First-principles data

ZrP2S6 in Fdd2 (+1.2% biaxial strain in the (100) plane) was studied in DFT (PBEsol), where its calculated energy band gap equals 1.99 eV. Zr6BSnSi in P-6 was studied in WC, where its electronic density of states near the Fermi level (within about 0.2 eV) equals 0.721 states/eV per atom. Within DFT (PBEsol), ordered Ta0.5Nb0.5C in R-3m (uniaxial strain ∥ [1-100]: -0.75%) is found to have an a of 3.126 Å, a cell length c of 15.45 Å, a calculated density of 11.30 g/cm^3, a mean distance to the closest neighbouring atom of 2.212 Å, a minimum first-shell distance around Nb of 2.225 Å and a first-shell Nb bond distance (max.) of 2.232 Å. As measured, WS2 (single-layer 2H, P63/mmc) has a hole mass of 0.45 m_e (monolayer, doped, 85 K, ARPES). Within PBE+D3(BJ), tungsten disulphide in P6_3/mmc (applied [11-20]–[0001] shear of +3%) is found to have a harmonic average of the effective mass of holes over crystal directions of 0.634 m_e, a strain energy of 1.040 meV/atom and a shear stress σs of 0.618 GPa. Within PBE+U, HgFeF4 in I4/mcm is found to have a largest atomic spin magnetic moment of 3.790 μ_B. AlInO3 in R3c (uniaxial strain ∥ [11-20]: -4.5%) was studied in MACE-MPA-0 (machine-learned potential) (remark: without LO-TO splitting), where its ω_max(Γ) equals 679 cm-1. Within rVV10, a sheet of GeSc2Se2Te2 is found to have a formation enthalpy of -0.92 eV per atom. Within SevenNet-0+D3(BJ) (machine-learned potential), 2H-tin(IV) sulfide in P-3m1 ((0001) in-plane biaxial strain of +1.2%) is found to have a strain energy of 2.597 meV/atom and a mean in-plane stress (negative in compression) of 1.509 GPa. MoSn2 in P6_222 was studied in DFT (PBEsol) (remark: without LO-TO splitting), where its ω_max(Γ) equals 213 cm-1. Within DFT (PBE), KSrBr3 in P4/mbm is found to have a frequency of the lowest Γ-point optical mode (negative values denote imaginary frequencies) of -34.20 cm-1, a one-third of the trace of the high-frequency dielectric tensor of 2.724, a static refractive index n(0) averaged over directions of 1.651 and a refractive index difference ne − no of 0.008. Within DFT-LDA, Ta2SSe3 in R3m (remark: doubtful) is found to have an electronic density of states near the Fermi level (within about 0.4 eV) of 0.629 states/eV per atom. Within DFT (PBEsol), LiLu4AlSe8 in F-43m ((110) in-plane biaxial strain of +1.2%) is found to have an electron effective mass m* of 0.26 m_e.